compound  symmetry  theory  remark  result  experiment
KCd<sub>5</sub>Cl<sub>11</sub>  C2/m  r²SCAN+rVV10  -  K-site V<sub>zz</sub> 1.72 ×10²¹ V/m²; EFG asymmetry (K) 0.81; K quadrupolar coupling constant C<sub>Q</sub> (absolute value) 2.50 MHz; highest nuclear quadrupole resonance frequency of potassium 1.38 MHz  -
La<sub>2</sub>NbPt<sub>3</sub>Ge<sub>4</sub>  P-4m2  r2SCAN  -  La-5d N(E<sub>F</sub>) per eV per La atom 0.32; La-4f N(E<sub>F</sub>) per eV per La atom 0.048; Nb-4d N(E<sub>F</sub>) per eV per Nb atom 1.29; Pt-5d N(E<sub>F</sub>) per eV per Pt atom 0.19; Ge-4s N(E<sub>F</sub>) per eV per Ge atom 0.032; Ge-4p N(E<sub>F</sub>) per eV per Ge atom 0.16  -
Cu<sub>2</sub>Pt(NH<sub>3</sub>)<sub>2</sub>(CN)<sub>6</sub>  P-3m1  r²SCAN+rVV10 shifted to the HSE06 gap  -  long-wavelength limit of the optical refractive index n<sub>∞</sub> 1.83; ε<sub>∞</sub> 3.35; refractive index at 589 nm 1.89; birefringence Δn at long wavelengths 0.134; optical anisotropy Δn (589 nm) 0.158; V-number 18  -
LaRh3Si2  Imma  r2SCAN  metallic, and in good metals electrons carry most of the heat  κ<sub>el</sub> at room temperature from the Wiedemann–Franz relation 39 W/mK; B/G ratio 1.88; longitudinal sound velocity 5.95 km s⁻¹; transverse wave speed c<sub>T</sub> 3.32 km s⁻¹; average sound velocity 3.70 km s⁻¹; Debye temperature θ<sub>D</sub> 433 K; minimum lattice contribution to the thermal conductivity 1.1 W/mK  Debye temperature 428 K (orthorhombic ErRh3Si2 type, ceramic, calorimetric, low-temperature specific heat)
Li3CrV4O8  C2/m  r²SCAN+U shifted to the HSE06 gap  -  photon energy at which the direct absorption coefficient reaches 10 μm⁻¹ 1.00 eV; maximum theoretical PV efficiency for a 0.5-micrometer-thick absorber (direct absorption only) 23.0 %  -
LiTaH4  P4/mmm  r2SCAN  -  absorption cross section per unit volume of a small sphere in water from 400 to 700 nm 21 μm²/μm³; absorption cross section per unit volume of a small sphere in water from 700 to 1350 nm 3.9 μm²/μm³  -
Ti<sub>3</sub>CrB<sub>4</sub>  Pm  r2SCAN  -  magnetic moment 0.07 μB/atom  -
PdGaSn  Pnma  r2SCAN  -  absorption cross section per unit volume of a small sphere in water from 400 to 700 nm 13 μm²/μm³; absorption cross section per unit volume of a small sphere in water from 700 to 1350 nm 4.2 μm²/μm³  -
ScRhAl  P-62m  r2SCAN  -  ρλ along the worst axis 26.4 ×10⁻¹⁶ Ω m²  -
Y<sub>2</sub>Cr<sub>2</sub>Ge<sub>2</sub>C  C2/m  r2SCAN  -  formation energy -0.60 eV atom⁻¹  -
Mg<sub>2</sub>Pd<sub>4</sub>Pt<sub>2</sub>B  I4/mmm  r2SCAN  -  imaginary dielectric function ε<sub>2</sub> (interband only) at 0.5 eV 49; imaginary dielectric function ε<sub>2</sub> (interband only) at 0.75 eV 31; imaginary dielectric function ε<sub>2</sub> (interband only) at 1 eV 31; imaginary dielectric function ε<sub>2</sub> (interband only) at 1.25 eV 33; imaginary dielectric function ε<sub>2</sub> (interband only) at 1.5 eV 47; imaginary dielectric function ε<sub>2</sub> (interband only) at 2 eV 21  -
BaSr<sub>3</sub>F<sub>8</sub>  Pm-3m  r2SCAN  -  calculated E<sub>gap</sub> 7.24 eV  -
La<sub>2</sub>ZnMoO<sub>6</sub>  P-1  r²SCAN+U shifted to the HSE06 gap  -  calculated absorption edge offset above E<sub>g</sub> 0.07 eV; photon energy at which the direct absorption coefficient reaches 10 μm⁻¹ 3.97 eV; direct optical absorption coefficient α at λ = 589 nm 1.6 per μm; maximum theoretical PV efficiency for a 0.5-micrometer-thick absorber (direct absorption only) 9.6 %  -
Cs<sub>2</sub>AgCl<sub>7</sub>  I4/mmm  r²SCAN+rVV10  -  mean atomic volume 29.8 Å^3/atom  -
Pt<sub>4</sub>GaBi<sub>5</sub>  C2/m  r2SCAN  -  electronic density of states at the Fermi level N(E<sub>F</sub>) 0.42 per eV per atom  -
LiTbTe<sub>2</sub>  P-3m1  r²SCAN+rVV10  -  electron DOS effective mass 1.4 m_0; N<sub>c</sub> at room temperature 4e+19 per cm³; energy separation between the two lowest conduction bands 2.48 eV; hole effective mass m<sub>p</sub>* 0.43 m_0; valence-band density-of-states effective mass 1.3 m_0; VB effective density of states at room temperature 3.8e+19 per cm³  -
MgNi<sub>2</sub>O<sub>4</sub>  Cm  HSE06  -  magnitude of the largest Ni magnetic moment within atomic spheres 1.93 Bohr magnetons; magnitude of the largest O magnetic moment within atomic spheres 0.16 Bohr magnetons  -
Th3Pt  Cmcm  r2SCAN  -  ω<sub>p</sub> 3.82 eV; square root of the mean-square Fermi velocity 3.86 ×10⁵ m/s; ρ<sub>0</sub> × λ 14.1 ×10⁻¹⁶ Ω m²; ħω_p,min 3.50 eV; highest plasma frequency ω<sub>p</sub> in any direction 4.21 eV; resistivity scaling figure of merit ρλ for the best axis 11.4 ×10⁻¹⁶ Ω m²  -
BaAg5In7  Imm2  r2SCAN  -  reflectance (λ = 450 nm) 71 %; reflectance (λ = 550 nm) 74 %; reflectance (λ = 633 nm) 75 %; reflectance (λ = 650 nm) 75 %  -
Cs2Na2ZnAs2  R-3m  r²SCAN+rVV10  -  E_above_hull 72 meV per atom; E<sub>coh</sub> 2.16 eV atom⁻¹; density 3.49 g/cm3  -
Rb2K3Br5  C2/m  r²SCAN+rVV10  -  d<sub>NN</sub>(K–Br) 3.10 Å; d<sub>NN</sub>(Rb–Br) 3.49 Å  -
YPtGa<sub>3</sub>  I4mm  r2SCAN  metallic, and in good metals electrons carry most of the heat  B/G ratio 3.14; longitudinal sound velocity 4.14 km s⁻¹; transverse wave speed c<sub>T</sub> 1.96 km s⁻¹; average sound velocity 2.20 km s⁻¹; Debye temperature θ<sub>D</sub> 247 K; minimum lattice contribution to the thermal conductivity 0.63 W/mK  -
AgPdAuO<sub>4</sub>  Imma  r2SCAN  -  C<sub>11</sub> 172 GPa; C<sub>12</sub> 72.1 GPa; C<sub>13</sub> 116 GPa; C<sub>22</sub> 183 GPa; C<sub>23</sub> 99.3 GPa; C<sub>33</sub> 192 GPa  -
Pd<sub>6</sub>AuAs  C2/m  r2SCAN  -  unscreened Drude plasma energy 4.63 eV; lowest of the three principal unscreened plasma energies 4.29 eV; plasmonic quality factor −ε<sub>1</sub>/ε<sub>2</sub> at 633 nm 0.48; solar absorptance α<sub>s</sub> (opaque) 34 %; luminous transmittance of a 10 nm thick film 27 %; energy width ΔE of the hyperbolic window 0.00 eV  -
LiFeMo<sub>2</sub>O<sub>8</sub>  P-1  r²SCAN+U  -  C<sub>45</sub> -2.6 GPa; C<sub>46</sub> -3.9 GPa; C<sub>56</sub> 1.6 GPa  -
ScRh<sub>3</sub>Sn<sub>2</sub>  P-3m1  r2SCAN  -  ρλ along the worst axis 16.7 ×10⁻¹⁶ Ω m²  -
AgCuPtF<sub>6</sub>  P4<sub>2</sub>nm  r2SCAN  -  E_above_hull 119 meV per atom; E<sub>coh</sub> 3.40 eV atom⁻¹; density 6.42 g/cm3; formation energy per atom including spin-orbit coupling -1.446 eV atom⁻¹  -
LaPtAu11  C2/m  r2SCAN  -  shortest Au–Au bond length 2.72 Å; d<sub>NN</sub>(Pt–Au) 2.77 Å; d<sub>NN</sub>(La–Au) 3.26 Å  -
YNi<sub>4</sub>In<sub>6</sub>  I-42m  r2SCAN  -  Bader volume averaged over Y sites 17.0 Å^3; Bader volume averaged over Ni sites 15.1 Å^3; Bader volume averaged over In sites 22.0 Å^3  -
CsNaFe<sub>2</sub>Br<sub>8</sub>  P-1  r²SCAN+U+rVV10  -  electron DOS effective mass 26 m_0; N<sub>c</sub> at room temperature 3.4e+21 per cm³; ΔE to next CB (same spin) 0.00 eV; hole effective mass m<sub>p</sub>* 4.6 m_0; valence-band density-of-states effective mass 4.5 m_0; VB effective density of states at room temperature 2.4e+20 per cm³  -
La3AgGa  Cmcm  r2SCAN  -  formation energy -0.36 eV atom⁻¹  -
Ba2InBi4  I4/mmm  r²SCAN+rVV10  -  Ba-5d N(E<sub>F</sub>) per eV per Ba atom 0.22; In-5s N(E<sub>F</sub>) per eV per In atom 0.044; In-5p N(E<sub>F</sub>) per eV per In atom 0.16; Bi-6s N(E<sub>F</sub>) per eV per Bi atom 0.031; Bi-6p N(E<sub>F</sub>) per eV per Bi atom 0.51  -